According to MACE-MPA-0 (machine-learned potential), tetragonal Y2Ni3MnGe4 in P-4m2 has an average volume per atom of 17 Å³/atom.

At the PBEsol level, monoclinic LaC2 in C2/m shows an average volume per atom of 15 Å³/atom. Measurements on LaC2 (I4/mmm) find a volume of 16.95 Å³/atom (diffraction).

According to HSE06+D3(BJ), triclinic C8H6I4 in P-1 has an average volume per atom of 16 Å³/atom.

At the SevenNet-l3i5+D3(BJ) (machine-learned potential) level, monoclinic C14H20AgF12N2O2 in P2/c shows an average volume per atom of 10 Å³/atom.

At the r2SCAN+D3(BJ) level, monoclinic C2H6Cd in P21/c (at 2 GPa) shows an average volume per atom of 9 Å³/atom. When C2H6Cd (P21/c) at ambient pressure is measured, the volume is 11.16 Å³/atom (150 K, diffraction).

At the rigid-ion Morse (force field) level, MgO in I4/m shows an average volume per atom of 14 Å³/atom. When MgO (Fm-3m) is measured, the volume is 9.34 Å³/atom (diffraction).

According to r2SCAN, tetragonal Sn3SeTe2 in I4/mmm (+1.5% [001] uniaxial strain) has an average volume per atom of 31 Å³/atom.

At the SOGGA11 level, monoclinic Pt16BiSb in C2/m shows an average volume per atom of 16 Å³/atom.